Computed values

Calculations on YPd5Ga (space group P4/mmm) with DFT-HSE06 yield a density of states within about 0.2 eV of the Fermi level of 0.245 states/eV per atom.
Calculations on rhombohedral In3Te4 (space group R-3m, #166) with BEEF-vdW yield a density of states within about 0.2 eV of the Fermi level of 0.243 states/eV per atom.
With HSE12s+SOC, we obtain for CaLaAu2 (space group Fm-3m) a density of states within about 0.2 eV of the Fermi level of 0.628 states/eV per atom and a mean Fermi velocity of 5.063 10⁵ m/s.
With r²SCAN+D3(BJ), we obtain for orthorhombic InB3Sb2As2 (space group Amm2, #38) a density of states within about 0.2 eV of the Fermi level of 0.168 states/eV per atom.
Calculations on YNi2Ga (space group P63/mmc) with OFR2 yield a density of states within about 0.2 eV of the Fermi level of 0.587 states/eV per atom.
With r²SCAN-L, we obtain for cubic NiPt3 (space group Pm-3m, #221) (same cell size and shape as TaPt3) a density of states within about 0.2 eV of the Fermi level of 1.682 states/eV per atom, a mean Fermi velocity of 2.628 10⁵ m/s and a largest spin moment on one atom of 0.982 μB.
With vdW-DF-cx, we obtain for orthorhombic TiRu (space group Pnma, #62) a density of states within about 0.2 eV of the Fermi level of 0.732 states/eV per atom.
Calculations on tetragonal TaVIr2 (space group I-4m2, #119) with DFT-PBEsol yield a density of states within about 0.2 eV of the Fermi level of 0.868 states/eV per atom, a mean Fermi velocity of 3.434 10⁵ m/s, a shear modulus (Hill average) of 104.3 GPa, a Young's modulus (Hill average) of 280.2 GPa, an elastic constant C11 of 397.6 GPa and an elastic constant C12 of 295.8 GPa.
With r²SCAN+SOC, we obtain for monoclinic ordered TiSi0.5Ge0.5 (space group P2/m, #10) a density of states within about 0.2 eV of the Fermi level of 0.521 states/eV per atom.
Calculations on trigonal Sn3Pb3Si2 (space group P3m1, #156) ((0001) biaxial strain, ε = +1%) with DFT-PBEsol yield a density of states within about 0.2 eV of the Fermi level of 0.217 states/eV per atom, an energy relative to the unstrained cell of 1.396 meV/atom and a mean in-plane stress, positive in tension of 0.744 GPa.
Calculations on tetragonal MgTiGa2 (space group P4/mmm, #123) with DFT-PBEsol yield a density of states within about 0.2 eV of the Fermi level of 0.371 states/eV per atom, a mean Fermi velocity of 5.314 10⁵ m/s, a shear modulus (Hill average) of 66.56 GPa, a Young's modulus (Hill average) of 161.2 GPa, an elastic constant C11 of 174.7 GPa and an elastic constant C12 of 36.37 GPa.
Calculations on monoclinic AgBrCl (space group P21/m, #11) (+2% strain along [010], no Poisson relaxation) with vdW-DF3-opt2 yield a density of states within about 0.2 eV of the Fermi level of 0.742 states/eV per atom.
In the lab, Mn3Sn (P63/mmc) shows an ordered moment of 3 μB (hexagonal, AB-stacked breathing kagome, for Mn, neutron diffraction). Calculations on hexagonal Mn3Sn (space group P63/mmc) with DFT-r2SCAN yield a density of states within about 0.2 eV of the Fermi level of 0.793 states/eV per atom, a spin polarisation near the Fermi level of -53.71 % and a largest spin moment on one atom of 3.830 μB.
Calculations on monoclinic Sc5Au (space group C2/m, #12) with DFT-PBEsol (remark: doubtful: the average over energy may be far from the value at the Fermi level itself, and can even change the other way) yield a density of states within about 0.2 eV of the Fermi level of 1.356 states/eV per atom.
With DFT (LDA), we obtain for trigonal NiPtSb2 (space group P-3m1, #164) a density of states within about 0.2 eV of the Fermi level of 0.535 states/eV per atom and a mean Fermi velocity of 6.547 10⁵ m/s.
Calculations on TaGe2 (space group P4/nmm) with rSCAN yield a density of states within about 0.2 eV of the Fermi level of 0.347 states/eV per atom and an energy relative to the P6222 structure of 70.06 meV/atom.